Simulation summary

Al2Ir3Ta (space group P4/mmm) by SOGGA -> volume 14 Å³/atom
CuNiRhSi (space group F-43m) by hybrid DFT (HSE06) -> lowest optical phonon at the zone centre (negative if imaginary) 187.5 cm⁻¹
AgSn4 (space group Ccce) by hybrid DFT (HSE06) -> formation energy 0.1 eV/atom
GePd5RuSi2 (space group Amm2) by DFT-PBEsol -> elastic Debye temperature 298.3 K
AuBrSe (space group P-1) by HSE06+D3(BJ) -> volume 26 Å³/atom [observed: AuBrSe (Pnma): volume = 25.44 Å³/atom (diffraction)]
Ge2Si3Sn (space group I-4m2), at a pressure of 1 GPa by DFT-PBEsol (remark: doubtful: the gap is so narrow that the bands may be crossed or inverted) -> computed smallest direct gap 0.111 eV
KLaO2 (space group P63/mmc) by optPBE-vdW (remark: without LO-TO splitting) -> highest zone-center phonon 430 cm-1
zincblende magnesium oxide by DFT (LDA) -> volume 12 Å³/atom [observed: MgO (Fm-3m): volume = 9.35 Å³/atom (300 K, diffraction)]
C2Ge3Sn3 (space group Cm) by PET-OMat-S (machine-learned potential) -> formation energy 0.6 eV/atom
As3Cu2PY2Zn2 (space group Cm), -1% (001) biaxial strain by DFT (r2SCAN) -> lattice constant a 14.91 Å, lattice constant b 4.020 Å, lattice constant c 7.053 Å, density 6.093 g/cm³, mean distance to the nearest neighbour 2.521 Å, shortest distance from Y to its first shell of neighbours 2.821 Å
In4NPSb2 (space group R3m) by DFT-PBEsol (remark: without LO-TO splitting) -> highest zone-center phonon 506 cm-1
HfTi3P2 (space group I4mm) by WC -> computed band gap 0.0 eV
AsB5PSb3 (space group R3m), -0.75% (10-10) biaxial strain by DFT (r2SCAN) -> computed band gap 0.6 eV
Ge2Ru3Ta (space group P4/mmm) by DFT-PBEsol -> lowest optical phonon at the zone centre (negative if imaginary) 85.22 cm⁻¹
dicobalt silicide (space group Fm-3m) by hybrid DFT (HSE06) -> lowest optical phonon at the zone centre (negative if imaginary) 260.5 cm⁻¹
CuGa3Mg3Pd2 (space group P-62m) by DFT (r2SCAN) -> formation energy -0.4 eV/atom